When GePb2SnTe4 (space group Cm, no. 8) is calculated with r2SCAN+rVV10, the atomic volume is 31.9 Å³ per atom. When NPW2 (space group P-6m2, no. 187) is calculated with r2SCAN meta-GGA, the atomic volume is 12.2 Å³ per atom. When Al2Ga2Hg (space group R-3m, no. 166) is calculated with r2SCAN+rVV10, the atomic volume is 18.4 Å³ per atom. When Cs2PbCl2F2 (space group I4/mmm) is calculated with r2SCAN+rVV10, the atomic volume is 28.9 Å³ per atom. We ran r2SCAN+rVV10 on AlTe6Y3 (space group Cmc21, no. 36) and found that its atomic volume is 32.3 Å³ per atom. When TlAgTe (space group Pnma) is calculated with r2SCAN+rVV10, the atomic volume is 27.7 Å³ per atom. In experiments on it, the volume is 27.63 Å³/atom (diffraction). When Al2LiMg4Na3O24P6 (space group Cc, no. 9) is calculated with r2SCAN meta-GGA, the atomic volume is 9.8 Å³ per atom. When Nb2Mo2C3 (space group C2/m) is calculated with r2SCAN meta-GGA, the atomic volume is 12.1 Å³ per atom. When AlKZn12 (space group Fm-3c, no. 226) is calculated with r2SCAN meta-GGA, the atomic volume is 16.2 Å³ per atom. We ran r2SCAN+rVV10 on CdIn2Mg (space group P4/mmm, no. 123) and found that its atomic volume is 22.7 Å³ per atom. We ran r2SCAN+rVV10 on Cd4BeTe5 (space group I-4) and found that its atomic volume is 31.7 Å³ per atom. We ran r2SCAN meta-GGA on In2ZrS4 (space group Imma) and found that its atomic volume is 24.2 Å³ per atom. When CaGa4As4 (space group P-3m1) is calculated with r2SCAN meta-GGA, the atomic volume is 22.9 Å³ per atom. When Al2TiO5 (space group P-1) is calculated with HSE06 hybrid DFT, the atomic volume is 9.3 Å³ per atom. When In2LiNaTe8Zn4 (space group Pm, no. 6) is calculated with HSE06 hybrid DFT, the atomic volume is 32.2 Å³ per atom. We ran DFT (PBEsol) on C12Ge2HfTh (space group P3m1, no. 156) and found that its atomic volume is 20.5 Å³ per atom. We ran r2SCANh on As4Ga2MgSi (space group I-42m, no. 121) and found that its atomic volume is 23.0 Å³ per atom. When Tl3ReO6 (space group P-1) is calculated with r2SCAN meta-GGA, the atomic volume is 19.2 Å³ per atom. When niobium diphosphide (space group C2/m, no. 12) is calculated with DFT (PBEsol), the atomic volume is 15.6 Å³ per atom. We ran r2SCAN meta-GGA on (SF3)(BF4) (space group Pnma) and found that its atomic volume is 13.3 Å³ per atom. As measured, it has a volume of 13.77 Å³/atom (diffraction). When Al3CdLiP4 (space group P-4m2, no. 115) is calculated with r2SCAN+rVV10, the atomic volume is 19.6 Å³ per atom. When CdMnIn4O8 (space group F-43m) is calculated with r2SCAN+U, the atomic volume is 13.6 Å³ per atom. When MoO6W (space group C2, no. 5) is calculated with r2SCAN+U, the atomic volume is 13.6 Å³ per atom. We ran r2SCAN meta-GGA on O6Pt2Ti (space group Pnn2, no. 34) and found that its atomic volume is 10.7 Å³ per atom.